Compound  Space group  System  experiment  Theory  Volume per atom [Å^3/atom]
Lu₂O₂S  #164  -  -  PBE+D3(BJ)  15
SiC  #187  -  SiC (R3m): volume 10.36 Å³/atom (diffraction)  rev-vdW-DF2  14
HgCd₃S₄  #215  -  -  PET-OMAD-S (machine-learned potential)  25
Ga₄AsSb₃  #215  -  -  revPBE+D3(BJ)  27
AlGa₂As₃  #115  P4̄m2 ordering, 44% unlike pairs  -  PBEsol  23
InSc₂Y₂N₅  #107  -  -  MACE-MPA-0 (machine-learned potential)  13
chalcopyrite GaCuSe₂  #122  -  volume 21.76 Å³/atom (293 K, diffraction)  r2SCAN+D4  22
WTa  #35  -  -  MACE-MPA-0 (machine-learned potential)  17
Ba2HfZrO6  Fm-3m  -3% biaxial strain in the (001) plane  -  PBEsol  14
NbSiC₂  #156  biaxially strained by -1% in the (0001) plane  -  PET-OMAD-S (machine-learned potential)  12
NbTa₂N₃  #44  Imm2 ordering, 50% unlike pairs  -  PBEsol  11
MnP-type NiSi  -  -  volume 12.15 Å³/atom (diffraction)  LDA  11
clausthalite (PbSe)  -  -  volume 28.71 Å³/atom (diffraction)  r2SCAN  29
SnSiO₄  #65  biaxially strained by +0.75% in the (001) plane  -  PBE  10
LuYO₃  #156  -  -  MACE-MPA-0 (machine-learned potential)  13
Mg₃NF₃  #221  -  volume 10.71 Å³/atom (diffraction)  PET-MAD-S 1.6 (machine-learned potential)  11
Bi₂SrO₆  #162  -3% uniaxial deformation along [0001]  unstrained Bi2SrO6 (P-31m): volume 15.77 Å³/atom (diffraction)  MACE-MPA-0 (machine-learned potential)  16
Ga₃InN₄  #8  biaxially strained by -1% in the (100) plane  -  GFN1-xTB (tight binding)  14
Ti₂PbSrO₆  #123  biaxially strained by -3% in the (001) plane  -  MACE-MPA-0 (machine-learned potential)  12
ZnSn₂O₃  #35  at 9 GPa  -  SevenNet-l3i5+D3(BJ) (machine-learned potential)  13
Ir₂Se₃  #60  -  -  SevenNet-0 (machine-learned potential)  19
Cd₆Ca₂SiGe  #99  -2.4% uniaxial deformation along [001]  -  MACE-MPA-0 (machine-learned potential)  24
Ga₂CdMgSc₂O₈  #6  -  -  PBEsol  12
VCl2  C2/m  -  -  PBE+D3(BJ)  20
SnSi₄CGe₄  #160  at 3 GPa  -  LDA  19
HfTiO4  P2/c  +1% uniaxial strain along [001]  -  MACE-MPA-0 (machine-learned potential)  11
In₂ScYN₄  #6  biaxially strained by +1.5% in the (001) plane  -  PBEsol  13
1T-SnSe₂  #164  +1% uniaxial deformation along [11̄00]  unstrained SnSe2 (P-3m1): volume 25.73 Å³/atom (diffraction)  LDA  25
TiScO₃  #221  at 4 GPa  -  PBEsol  11
zinc-blende InSb  -  biaxially strained by +3% in the (001) plane  unstrained InSb (F-43m): volume 33.85 Å³/atom (diffraction)  LDA  35
cubic CaZrO3  Pm-3m  -  volume 12.99 Å³/atom (diffraction)  RPBE  14
Hf₂ZrSr₃O₉  #123  biaxially strained by -1.5% in the (110) plane  -  MACE-MPA-0 (machine-learned potential)  14